DFT results

According to EV93, K2AcScSe4 in No. 10 has an average high-frequency dielectric constant of 5.210 and a mean long-wavelength refractive index of 2.283.
At the PBEsol level, NaAuBaTe2 in No. 13 shows an average high-frequency dielectric constant of 6.689 and a mean long-wavelength refractive index of 2.586.
According to EV93, Mg2AgInSe4 in No. 121 (-0.75% (100) biaxial strain) has an average high-frequency dielectric constant of 5.490 and a mean long-wavelength refractive index of 2.343.
According to r2SCAN+D3(BJ)-ATM, RhF3 in R-3c has an average high-frequency dielectric constant of 5.399 and a mean long-wavelength refractive index of 2.324.
At the r2SCAN level, CsAgCdSe2 in Cmme shows an average high-frequency dielectric constant of 4.948 and a mean long-wavelength refractive index of 2.224.
According to r2SCAN, CsCaBr2Cl in Cmmm has an average high-frequency dielectric constant of 2.800 and a mean long-wavelength refractive index of 1.673.
According to AK13, PbZnS2 in No. 31 has an average high-frequency dielectric constant of 5.969 and a mean long-wavelength refractive index of 2.443.
According to r2SCAN+D4, LiGaSeS in No. 24 has an average high-frequency dielectric constant of 4.989 and a mean long-wavelength refractive index of 2.234.
According to r2SCAN, ordered CaSe0.5S0.5 in No. 166 has an average high-frequency dielectric constant of 4.847, a mean long-wavelength refractive index of 2.201 and a signed birefringence (nε − nω) of -0.004.
According to PBEsol, NaSr2InI5Br in No. 1 has an average high-frequency dielectric constant of 3.840 and a mean long-wavelength refractive index of 1.960.
At the r2SCAN level, Ta2O5 in Pmmn (+3% biaxial strain in the (001) plane) shows an average high-frequency dielectric constant of 4.930 and a mean long-wavelength refractive index of 2.220. In experiments on unstrained Ta2O5 (phase not stated), the electronic permittivity is 4.8 and the refractive index is 2.28 (at 400 nm).
At the PBEsol level, Mg6Se5O in No. 157 shows an average high-frequency dielectric constant of 4.858, a directionally averaged lattice thermal conductivity κL at 300 K of 5.022 W/mK, a phonon thermal conductivity perpendicular to the c-axis at 300 K of 4.851 W/mK, a c-axis phonon thermal conductivity κph at T = 300 K of 5.363 W/mK, an average lattice thermal conductivity of the isotopically pure crystal at 300 K of 5.184 W/mK and a mean long-wavelength refractive index of 2.204.
According to PBEsol, K2TlVSe4 in No. 121 (external pressure of 1 GPa) (remark: doubtful) has an average high-frequency dielectric constant of 7.302 and a mean long-wavelength refractive index of 2.702.
According to PBEsol, TiPt2O6 in No. 162 (remark: doubtful) has an average high-frequency dielectric constant of 12.11, a directionally averaged lattice thermal conductivity κL at 300 K of 33.12 W/mK, a phonon thermal conductivity perpendicular to the c-axis at 300 K of 38.80 W/mK, a c-axis phonon thermal conductivity κph at T = 300 K of 21.77 W/mK, an average lattice thermal conductivity of the isotopically pure crystal at 300 K of 33.64 W/mK and a mean long-wavelength refractive index of 3.481.
At the PBEsol level, CdMgSeTe in I212121 (remark: doubtful) shows an average high-frequency dielectric constant of 6.531, a directionally averaged lattice thermal conductivity κL at 300 K of 3.500 W/mK, an average lattice thermal conductivity of the isotopically pure crystal at 300 K of 3.565 W/mK and a mean long-wavelength refractive index of 2.555.
At the PBEsol level, ordered AuAl0.5Ga0.5S0.5Se1.5 in No. 1 (remark: doubtful) shows an average high-frequency dielectric constant of 9.776 and a mean long-wavelength refractive index of 3.127.
At the r2SCAN level, ordered YCuTe1.5S0.5 in No. 8 (remark: doubtful) shows an average high-frequency dielectric constant of 10.51 and a mean long-wavelength refractive index of 3.241.
At the PBEsol level, BeHgZnS3 in No. 44 (+1.5% (100) biaxial strain) (remark: doubtful) shows an average high-frequency dielectric constant of 7.134 and a mean long-wavelength refractive index of 2.671.
At the EV93 level, calcium metaplumbate in No. 12 shows an average high-frequency dielectric constant of 4.699 and a mean long-wavelength refractive index of 2.168.
At the LDA level, germanium dioxide in No. 122 shows an average high-frequency dielectric constant of 2.742, a mean long-wavelength refractive index of 1.656 and a signed birefringence (nε − nω) of 0.013. Experimentally, GeO2 (P42/mnm) has an electronic permittivity of 4.1 (in the basal plane). Experimentally, GeO2 (crystalline, 4-coordinated Ge, P3121) has a refractive index of 1.708 (at 589 nm, mean over crystal directions if anisotropic). Experimentally, GeO2 (hexagonal, P3121) has a size of the birefringence of 0.04.
At the PBEsol level, BeHgCd2S4 in R3m (on the lattice of BeHgZn2S4) (remark: doubtful) shows an average high-frequency dielectric constant of 7.024 and a mean long-wavelength refractive index of 2.650.
At the r2SCAN level, zircon-type lanthanum vanadate shows an average high-frequency dielectric constant of 3.914, a mean long-wavelength refractive index of 1.978 and a signed birefringence (nε − nω) of 0.206.
According to PBEsol, Rb2NbO3F in No. 107 has an average high-frequency dielectric constant of 3.842, a mean long-wavelength refractive index of 1.960 and a signed birefringence (nε − nω) of -0.349.
At the r2SCAN level, Ba2Se3 in No. 2 shows an average high-frequency dielectric constant of 6.253 and a mean long-wavelength refractive index of 2.501.